DFT results

compound, space group, experiment, theory, volume [A^3/atom]
Au5Ag6Zn, "Immm, no. 71", -, r²SCAN, 17.1
Mg2HfPb, P4/mmm, -, HISS, 21.6
HfScZnAl3, "R3m, no. 160", -, GGA-PBEsol, 16.9
rock-salt germanium(II) selenide, -, GeSe (Pnma): volume 22.91 Å³/atom (diffraction), LDA, 20.8
bismuth triselenide, "P21/m, no. 11", Bi2Se3 (R-3m): volume 28.38 Å³/atom (diffraction), r²SCAN, 31.9
Fe3Ni2Pd3, "Cmmm, no. 65", -, EAM (force field), 12.8
MgLa2Zn, P4/mmm, -, GGA-PBEsol, 27.3
Ba3RuFe2O9, "P-3m1, no. 164", -, GGA-PBEsol, 12.2
Nb2WCo4Ag, "Pmmm, no. 47", -, r²SCAN, 13.4
V2WSi6, "C222, no. 21", -, HSE06, 12.7
Ti2NbPd8, "C2/m, no. 12", -, r²SCAN, 15.2
Pd3PtSn8, Pm-3m, -, r²SCAN-L, 23.3
Al3GaSe2S2Te2, "P1, no. 1", -, HSE06, 27.4
Mg2Ir3Sb, "P-3m1, no. 164", -, r²SCAN, 15.4
CeTi2O6, "P-31m, no. 162", CeTi2O6 (C2/c): volume 12.28 Å³/atom (diffraction), r²SCAN, 12.1
NiCu5, "C2/m, no. 12", -, GGA-PBEsol, 11.1
Cs3KAg2SbAs, Pm, -, HSE06, 38.7
SrAuAs, "I41md, no. 109", -, MACE-MPA-0 (machine-learned potential), 25.8
La2YIn3Se4S2, "P-1, no. 2", -, r²SCAN, 29.9
ordered PbSe0.8Te0.2, "Immm, no. 71", -, PET-OMat-S (machine-learned potential), 31.1
Ba2Bi5As, Cm, -, MACE-MPA-0 (machine-learned potential), 37.0
Sc3Ru2Al, P4/mmm, -, PET-MAD-S 1.6 (machine-learned potential), 17.4
zirconium disulphide, "R-3m, no. 166", -, rev-vdW-DF2, 23.0
Co2CuAgAl4, "C222, no. 21", -, WC, 13.0